DFT results

- monoclinic As2In5P2Sb (space group C2, No. 5): r2SCAN average volume per atom 28.5 Å^3/atom
- trigonal Co6PtGe4 (cobalt platinum germanide) (space group P3m1, No. 156): LDA computed band gap 0.00 eV
- rhombohedral ScAuS2 (scandium gold sulfide) (space group R-3m, No. 166): PBEsol (remark: doubtful) CBM effective mass 0.64 m_e
- SnSeTe (space group P3m1), on the lattice of PtSeTe: optB88-vdW D(E) averaged from about 0.2 eV below to about 0.2 eV above EF 0.419 states/eV per atom, average band velocity magnitude at EF 8.546 10⁵ m/s
- tetragonal ordered Hf0.75Zr0.25O2 (space group P-4m2, No. 115): r2SCAN heat of formation -3.85 eV per atom
- rhombohedral SnBeS2 (tin beryllium sulfide) (space group R-3m, No. 166), at 1.5 GPa: r2SCAN a 3.560 Å, c-axis lattice parameter 19.22 Å, calculated density 4.528 g/cm3, mean distance to the closest neighbouring atom 2.505 Å, mean Sn-site bond distance (CN = 6) 2.864 Å
- monoclinic Co3FeMnNi2Pd (space group C2/m, No. 12): HSE06 D(E) averaged from about 0.4 eV below to about 0.4 eV above EF 0.232 states/eV per atom, spin polarization near EF -16.48 %, largest local magnetic moment (spin contribution) 3.983 μ_B
- LaP (space group Fm-3m), on the lattice of AmP: PBEsol+SOC D(E) averaged from about 0.2 eV below to about 0.2 eV above EF 0.151 states/eV per atom
- CoV2Si2 (space group P4/mbm): PBEsol average volume per atom 12.3 Å^3/atom
- orthorhombic MoO3, +0.8% biaxial strain in the (100) plane: r2SCAN+rVV10 a 13.53 Å, cell parameter along the b axis 3.717 Å, c-axis lattice parameter 3.934 Å, calculated density 4.832 g/cm3, mean distance to the closest neighbouring atom 1.762 Å, minimum first-shell distance around O 1.675 Å; vs expt.: MoO3 (orthorhombic layered alpha, Pnma): a = 3.958, b = 13.864, c = 3.698 Å (powder XRD, on the paper's own axes); unstrained MoO3 (orthorhombic, Pnma): density = 4.692 g/cm³
- tetragonal AgGeInS4 (space group I-4, No. 82): MACE-MPA-0+D3(BJ) (machine-learned potential) lowest Γ-point phonon frequency excluding acoustic modes (imaginary reported as negative) 56.75 cm^-1
- NiAs-type NbS, at 2.5 GPa: HSE12s D(E) averaged from about 0.2 eV below to about 0.2 eV above EF 0.527 states/eV per atom, average band velocity magnitude at EF 6.784 10⁵ m/s